Formula  Symmetry  Case  Functional  Remark  Mean atomic volume [Å³ per atom]  experiment
cerium gallate  Pm-3m, no. 221  -  MACE-MPA-0 (machine-learned potential)  -  12  -
Bi$_2$Ir  C2/m, no. 12  -  rev-vdW-DF2  -  27  -
ScGe$_2$InTe$_5$  P3m1, no. 156  -  rev-vdW-DF2  -  29  -
Mg4In3Sn  P4/mmm  -  TPSS  -  23  -
TaIr  Pm-3m  -  r2SCAN meta-GGA  -  16  TaIr (Pmma): volume 15.47 Å³/atom (diffraction)
V$_2$Ce  P6/mmm, no. 191  -  r2SCAN meta-GGA  -  19  -
dolomite-type CdMgC$_2$O$_6$  -  ε_[11-20] = -4.5%, uniaxial  r2SCAN meta-GGA  -  10  unstrained CdMgC2O6 (R-3): volume 10.30 Å³/atom (diffraction)
V$_2$Se$_3$  R-3c, no. 167  -  r2SCAN meta-GGA  -  18  -
Tl$_3$SeO$_4$F  I4/mcm, no. 140  ε_[001] = +2.4%, uniaxial  GGA-PBEsol  -  18  -
Pd$_2$Ge  P4/nmm, no. 129  +2.4% (001) biaxial strain  PET-MAD-S 1.6 (machine-learned potential)  -  16  -
Sc$_6$GeTe$_3$Se$_2$  C2/m, no. 12  -  HISS  -  23  -
Cd7Se3Te4  R3m  -  MACE-MPA-0 (machine-learned potential)  -  34  -
CuCrV$_2$  P4/mmm, no. 123  -  HSE06 hybrid DFT  -  12  -
Mg$_6$Mo  Fm-3m, no. 225  -  DFT-LDA  -  21  -
ZnLiNaS$_2$  P3m1, no. 156  +1.5% (0001) biaxial strain  GGA-PBEsol  -  18  -
Ga$_3$InTe$_2$Se$_2$  Cm, no. 8  ε_[010] = -1%, uniaxial  r2SCAN+D3(BJ)  -  29  -
NaHCl$_2$  Pnnm, no. 58  ε_[010] = +3%, uniaxial  SevenNet-l3i5 (machine-learned potential)  -  22  -
Ti4RuFe3  I4/mmm  at 6 GPa  MACE-MPA-0 (machine-learned potential)  -  13  -
Zn$_2$AuBa$_2$Sb$_3$  P6$_3$/mmc, no. 194  under 0.5 GPa pressure  GGA-PBEsol  -  29  -
Cd2Zn3Ga3  R32  -  r2SCAN+D3(BJ)  -  17  -
VNi3Se4  P-42m  -1% biaxial strain in the (001) plane  PET-OMat-S (machine-learned potential)  -  19  -
LaCu2Ga  P63/mmc  -  BEEF-vdW  -  20  -
Ge$_3$Sn$_4$C$_3$  R3m, no. 160  under 10 GPa pressure  r2SCAN meta-GGA  -  17  -
L12 Rh$_3$V  -  -  PET-OMat-S (machine-learned potential)  -  14  volume 13.55 Å³/atom (diffraction)
In$_5$AuLa  P4/mmm, no. 123  -  BEEF-vdW  -  27  -
Au4Cu3Hg  I4/mmm  -  MACE-MPA-0 (machine-learned potential)  -  16  -
manganese aluminum germanide  I4mm, no. 107  -  SCAN+rVV10  -  13  MnAlGe (P4/nmm): volume 15.15 Å³/atom (diffraction)
InNi$_2$CuSb  P3m1, no. 156  -  r2SCAN meta-GGA  -  16  -
YbLaSe$_2$S  Cmc2$_1$, no. 36  ε_[010] = +0.75%, uniaxial  GGA-PBEsol  -  25  -
Cr$_2$V$_5$Mn  I4/mmm, no. 139  -  r2SCAN+rVV10  doubtful: a missing or small moment may come from starting with too little spin, or none  12  -
Au$_5$Si  Amm2, no. 38  -  GGA-PBEsol  -  17  -
fluorite-type magnesium hydride  -  -  PET-OMAD-S (machine-learned potential)  -  9  MgH2 (P42/mnm): volume 10.27 Å³/atom (diffraction)